B2 YSb by GGA-PBEsol → volume per atom 26 Å3/atom [lab value: YSb (Fm-3m): volume 29.28 Å³/atom (diffraction)]
SrRuN<sub>3</sub> (Cmcm) by GGA-PBEsol → volume per atom 14 Å3/atom
Zr<sub>2</sub>WC<sub>2</sub> (P4/mbm) by LDA+SOC → volume per atom 12 Å3/atom
Sc3InO (Pm-3m), +1.5% uniaxial strain along [111] by GGA-PBEsol → volume per atom 17 Å3/atom
Ta2Ti5 (C2/m) by SevenNet-0 (machine-learned potential) → volume per atom 17 Å3/atom
In<sub>2</sub>CoSn (F-43m) by BEEF-vdW → volume per atom 22 Å3/atom
IrRhNi<sub>4</sub>Al<sub>6</sub> (I4mm) by optB88-vdW → volume per atom 13 Å3/atom
In<sub>3</sub>GaAl<sub>3</sub>P<sub>7</sub> (R3m), +2% biaxial strain in the (0001) plane by MACE-MPA-0 (machine-learned potential) → volume per atom 24 Å3/atom
C<sub>26</sub>H<sub>12</sub>F<sub>2</sub>N<sub>2</sub>O<sub>4</sub> (P2<sub>1</sub>/c), at 1 GPa by r2SCAN+D3(BJ) → volume per atom 9 Å3/atom [lab value: C26H12F2N2O4 (P21/c) at ambient pressure: volume 10.64 Å³/atom (295 K, diffraction)]
CaFeCoSiGe (P4mm) by GGA-PBEsol → volume per atom 15 Å3/atom
Ba<sub>2</sub>BO<sub>3</sub>Br (P321) by HSE06 hybrid DFT → volume per atom 25 Å3/atom
PtWS<sub>4</sub> (C2/m) by rev-vdW-DF2 → volume per atom 19 Å3/atom
Mo3VSe3Te5 (P3m1), at 6 GPa by rev-vdW-DF2 → volume per atom 21 Å3/atom
Ba2UCoO6 (Fm-3m) by GGA-PBEsol → volume per atom 14 Å3/atom
MnCo<sub>3</sub>Ge<sub>2</sub>O<sub>8</sub> (Imma) by PBE+U → volume per atom 11 Å3/atom
Bi<sub>2</sub>YS<sub>4</sub>Cl (C2/m) by vdW-DF3-opt1 → volume per atom 24 Å3/atom